[PBE0@PBE] alpha-lead difluoride, (010) surface, 3.9-Å-thick slab: EA = 1.60 eV
[PBE+D3(BJ)] BiSbTe3 (space group R3m), sheet, 2 layers (remark: doubtful): EA = 4.33 eV
[rev-vdW-DF2] orthorhombic germanium(II) selenide, freestanding sheet, 3 ML: EA = 3.85 eV; vs experimental value: GeSe (Pnma): electron affinity = 4.27 eV (ionisation energy less the band gap)
[SCAN] Bi₂InSbTe₆, neutral vacant Te site (Vac_Te) (next to 2 Bi and 1 In) in a sheet, periodic cell with 20 atoms (remark: doubtful): EA = 4.68 eV
[PBE+D3] CdZn₄SSe₄ (space group Imm2), (100) surface, 8.2-Å-thick slab: EA = 3.85 eV
[DFT (PBE)] elemental silicon, (111) surface, hydrogen-terminated film, 6.3 Å thick: EA = 3.47 eV
[PBE+D3(BJ)] InGaAs2 (space group R3m), (11-20) surface, 10.6 Å film: EA = 3.99 eV
[DFT (LDA)] β-YDS, (110) surface, 5.4-Å-thick slab: EA = 2.58 eV
[LAK] HfSnSe₄, freestanding sheet: EA = 6.10 eV
[rev-vdW-DF2] WMoO₆ (space group Pm), freestanding sheet, 1 ML (remark: doubtful): EA = 7.84 eV
[DFT (PBEsol)] trisodium orthovanadate (space group I4̄2m), (100) surface, 10.0-Å-thick slab: EA = 2.53 eV
[RPBE] A-type yttrium(III) oxide (space group P3̄m1), (112̄0) surface, 3.6-Å-thick slab: EA = 1.15 eV; vs experimental value: Y2O3 (Ia-3): electron affinity = 1.84 eV
[DFT (LDA)] cadmium monoantimonide (space group Pbca), (001) surface, 4.4-Å-thick slab: EA = 3.66 eV
[revTPSS] zirconium titanate (space group P2₁), (001) surface, 10.3-Å-thick slab: EA = 1.46 eV
[PBE+D3(BJ)] 1T-HfSe2 (space group P-3m1), sheet, 2 layers: EA = 5.02 eV
[DFT (LDA)] Ca₂SbCl (space group P3m1), (112̄0) surface, 6.9-Å-thick slab: EA = 3.14 eV